Computed values

Q: What does vdW-DF3-opt2 give for BaScSnF (P4/nmm)?
A: The theoretical band gap is 0.3 eV.

Task: estimate the HSE06 result for Ag5Co2S4Br (I4mm) (keeping the Na5Co2S4Br lattice).
Answer: theoretical band gap 0.8 eV

Q: What does v2-sregTM give for Fe7Pt (Pmmm)?
A: The theoretical band gap is 0.0 eV.

Task: estimate the HSE06 result for CsScS2 (P63/mmc) (P = 2 GPa).
Answer: theoretical band gap 2.6 eV

Task: estimate the PBEsol result for Mg3HfCo8 (P3m1).
Answer: theoretical band gap 0.0 eV

Task: estimate the LAK result for MnP-type NiSi.
Answer: theoretical band gap 0.0 eV
In experiments on it, the band gap is 0 eV (a metal, no gap).

Q: What does LDA give for C2H6N10S2 (P-1)?
A: The theoretical band gap is 2.2 eV.

Q: What does HSE06 give for SrGaSiH (P3m1) ((10-10) in-plane biaxial strain of +2.4%, no out-of-plane cell relaxation)?
A: The theoretical band gap is 0.9 eV.

Task: estimate the HSE06 result for TaPdCuIn (F-43m).
Answer: theoretical band gap 0.0 eV

Task: estimate the HLE17 result for MnTiCl6 (R-3) (+2.25% shear strain between [11-20] and [0001]).
Answer: theoretical band gap 1.8 eV

Q: What does HSE06 give for NbS (P4/nmm)?
A: The theoretical band gap is 0.0 eV.

Q: What does rVV10 give for C6H5ClN2 (P-1)?
A: The theoretical band gap is 2.2 eV.

Task: estimate the LDA result for Cd3Hg4S3Se4 (R3m).
Answer: theoretical band gap 0.0 eV

Q: What does r²SCAN+rVV10 give for C8H18N4O6 (P21/c) (P = 1 GPa)?
A: The theoretical band gap is 3.9 eV.

Q: What does SOGGA11 give for ordered In0.25Ga0.5Al0.25P (P-42m)?
A: The theoretical band gap is 1.1 eV.

Q: What does PBEsol give for Cu2CdSiSe2Te2 (Fmm2) (-0.75% equibiaxial strain in (100))?
A: The theoretical band gap is 0.2 eV.

Q: What does DD-r²SCANH give for Sr2TeI2 (P-3m1)?
A: The theoretical band gap is 4.4 eV.

Task: estimate the vdW-DF-C09 result for cubic BaZrO3 (Pm-3m) ((110) in-plane biaxial strain of -3%, no out-of-plane cell relaxation).
Answer: theoretical band gap 3.1 eV
When unstrained BaZrO3 (cubic perovskite, Pm-3m) is measured, the band gap is 4.8 eV (powder, UV-visible spectroscopy).

Task: estimate the r2SCAN result for CaFeSn (P4/nmm).
Answer: theoretical band gap 0.0 eV

Task: estimate the HSE06 result for Ti2NbVO8 (P2/m) (+1.5% biaxial strain in the (001) plane).
Answer: theoretical band gap 1.9 eV

Q: What does DD-RSH-CAM give for ilmenite-type ZnSnO3 (R-3)?
A: The theoretical band gap is 4.4 eV.
Experimentally, it has a band gap of 3.7 eV (powder, optical absorption).

Task: estimate the LAK result for Ta4Nb7 (P-1) (P = 12 GPa).
Answer: theoretical band gap 0.0 eV

Task: estimate the TASK result for ordered AgBS0.5Se1.5 (C2) (ordering with C2 symmetry, 33% of pairs unlike).
Answer: theoretical band gap 2.7 eV

Task: estimate the HSE06+D3 result for GaAl2Te3 (C2/m).
Answer: theoretical band gap 2.1 eV